DFT results

crystal  symmetry  case  functional  remark  result  observed
Ta2MoMn  P4/mmm  Zr substituting for Ta, 1 in 16  r²SCAN+SOC  -  electronic DOS in a window of about ±0.4 eV centered on the Fermi energy 0.626 states/eV per atom  -
LuO₁₂Sr₅  Cm  two dopants in close proximity  r²SCAN  -  computed largest eigenvalue gap in the neighborhood of the Fermi level 2.930 eV; computed energy gap between occupied and unoccupied states 2.930 eV  -
Bi₂MnSr  C2  neutral Mn monovacancy (site 2 of 2), simulation box of 32 atoms  HSE06  doubtful  total spin moment ms of the cell 3 μ_B  -
SbSeI  Pnma  Te substituting for I, 8.33% Te  LDA  doubtful  total spin moment ms of the cell 0.434 μ_B; maximum local spin moment 0.251 μ_B  -
LiLuNiGe  F-43m  (110) surface, 8.7 Å film  r²SCAN  -  surface energy per unit area 0.94 J/m2  -
O₄ScV  C2/c  Ag substituting for vanadium, 1 out of 4  HSE06  doubtful: two programs disagree under PBEsol  substitution energy E_sub 13.05 eV  -
FrZnBi  -  (11-20) film, about 9 Å thick  BEEF-vdW  -  computed lowest direct band-gap energy E_dir 0.616 eV  -
AlCu₆(11-20) slab  R-3m  3.9 Å thick layer  r²SCAN  -  work function φ 4.53 eV  -
chalcopyrite MgP₂Si  -  -  AK13  -  computed largest eigenvalue gap in the neighborhood of the Fermi level 2.671 eV; computed energy gap between occupied and unoccupied states 2.671 eV  band gap = 2.34 eV (chalcopyrite, UV-vis-NIR transmittance)
NbRu₆Ta₂Ti₃  I4mm  neutral Ta-on-Ti antisite (site 2 of 3), simulation box of 24 atoms  PBEsol  -  electronic DOS in a window of about ±0.4 eV centered on the Fermi energy 1.158 states/eV per atom  -
GaIn₃P₂Sb₂(11-20) slab  R3m  10.8 Å thick layer  r²SCAN  -  EA 3.95 eV  -
Co₃Cu₄(11-20) slab  R3m  5.0 Å thick layer  PBEsol  -  magnetic moment 0.73 μ_B/atom  -
Co₃Ni₈(100) slab  C2/m  7.5 Å thick layer  PBEsol  -  magnetic moment 0.97 μ_B/atom  -
Ba4PdCuZn2  P-6m2  -  PBEsol  -  elastic stiffness c33 21.17 GPa; elastic stiffness c44 4.75 GPa; ν (Hill average) 0.325; longitudinal wave speed cL in a polycrystal 2.333 km s⁻¹; polycrystalline shear wave velocity 1.188 km s⁻¹; Debye temperature (elastic) 120.5 K  -
RbKPb2I6  R3  -  rMS-RPBEl  -  computed largest eigenvalue gap in the neighborhood of the Fermi level 2.087 eV; computed energy gap between occupied and unoccupied states 2.087 eV  -
MgYZn(10-10) slab  P-62m  19.3 Å thick layer  BLYP  -  electronic DOS in a window of about ±0.2 eV centered on the Fermi energy 0.983 states/eV per atom  -